Computed values

formula & symmetry & case & measured & functional & remark & result \\
\hline
W2MoO9 & P-3m1 & [0001] axis strained uniaxially by +0.8% & - & PBE & doubtful: the gap is so narrow that the bands may be inverted & hole conductivity effective mass (directional harmonic mean) 1.687 m0 \\
SnMgO2 & P4mm & - & - & SevenNet-l3i5 (machine-learned potential) & doubtful: it includes the strain energy of another functional's geometry & ΔEf -1.75 eV per atom \\
Cu3Au-type TaIr3 & - & ε_biax = +2.25% in the (001) plane & - & r2SCAN & - & lowest optical phonon frequency at Γ (imaginary shown as negative) 104.9 cm^-1 \\
LiAu2 & P6/mmm & - & - & LDA & - & DOS near EF (about ±0.2 eV) 0.257 states/eV per atom; average electron speed at the Fermi level 11.63 10⁵ m/s \\
Al2PAs & R3m & [0001] axis strained uniaxially by +3% & - & PBE & - & volume per atom 22.6 Å³/atom \\
In2PAs & I-42d & - & - & PBEsol & - & unit-cell parameter a 5.984 Å; c 11.96 Å; density 5.204 g cm⁻³; mean nearest-neighbor separation 2.572 Å; shortest bond length from P to its first coordination sphere 2.552 Å; longest P bond length in the first coordination shell 2.552 Å \\
BST50 (BaSrTi2O6) & Amm2 & ε_biax = +3% in the (001) plane & - & PBE & - & unit-cell parameter a 4.075 Å; b-axis lattice constant 8.152 Å; c 7.929 Å; density 5.254 g cm⁻³; mean nearest-neighbor separation 2.113 Å; shortest bond length from Ba to its first coordination sphere 2.812 Å \\
MgCu2-type ZrV2 & - & ε_biax = +1.2% in the (001) plane & - & MACE-MPA-0 (machine-learned potential) & - & lowest optical phonon frequency at Γ (imaginary shown as negative) -46.62 cm^-1 \\
tantalum arsenide (TaAs) & F-43m & - & - & PBEsol & - & density 8.982 g cm⁻³; mean nearest-neighbor separation 2.486 Å; unit-cell parameter a 5.741 Å; min. NN distance for Ta 2.486 Å \\
WMoS4 & P-6m2 & under an applied pressure of 6 GPa & - & PBE+D3(BJ) & without LO-TO splitting & highest Γ-point phonon frequency 481 cm^-1 \\
Al3PAsSb & Cm & - & - & PBE+D4 & doubtful & hole conductivity effective mass (directional harmonic mean) 0.402 m0 \\
La8N4O3Se3 & Pm & - & - & PBEsol & - & ΔEf -2.14 eV per atom \\
NbAl5 & P-3m1 & - & - & PET-MAD-S 1.6 (machine-learned potential) & - & lowest optical phonon frequency at Γ (imaginary shown as negative) 17.53 cm^-1 \\
Ni2InSb & P2_1 & under an applied pressure of 4 GPa & - & PBE & - & DOS near EF (about ±0.2 eV) 0.463 states/eV per atom \\
PbMn2SeTe2 & Imm2 & same cell size and shape as PbMg2SeTe2 & - & LDA & - & maximum local spin moment 4.485 Bohr magnetons \\
zinc metastannate (ZnSnO3) & R-3 & same cell size and shape as ZnGeO3 & unstrained ZnSnO3 (R-3): optical gap 3.7 eV (at an unstated temperature, by optical absorption) & PBE & - & computed direct band gap 2.005 eV \\
cubic spinel lithium manganate & - & - & band gap 1.2 eV & r2SCAN & - & computed band gap 0.00 eV \\
zirconium monocarbide (ZrC) & P6_3/mmc & under an applied pressure of 5 GPa & ZrC (Fm-3m) at ambient pressure: volume 12.98 Å³/atom (298 K, diffraction) & PBE & - & volume per atom 12.7 Å³/atom \\
zinc-blende GaN & F-43m & - & C11 285 GPa (4.7 K, picosecond acoustics); GaN (F-43m): Young's modulus 293 GPa (film, Berkovich nanoindentation), C12 149 GPa (film, 515 nm, 295 K, surface Brillouin scattering), C44 157.7 GPa (film, 515 nm, 295 K, surface Brillouin scattering); GaN (wurtzite, P63mc): shear modulus 121 GPa (single crystal, indentation) & LAK & - & polycrystalline shear modulus in the Voigt-Reuss-Hill approximation 88.87 GPa; Hill Young's modulus EH 227.2 GPa; c11 229.2 GPa; c12 141.6 GPa; c44 142.2 GPa \\
Ti3MoN2 & Imm2 & - & - & PBEsol & - & volume per atom 12.2 Å³/atom \\
NiPd & P-3m1 & [1-100] axis strained uniaxially by -1.5% & - & PBE & - & volume per atom 13.3 Å³/atom \\
rock-salt gadolinium bismuthide & - & - & - & r²SCAN+D4 & - & computed band gap 0.00 eV \\
AuAlSe2 & P63/mmc & - & - & SevenNet-0 (machine-learned potential) & - & ΔEf -0.56 eV per atom \\
WMoS2Se2 & Pm & - & - & GFN1-xTB (tight binding) & - & CBM effective mass 0.97 m0 \\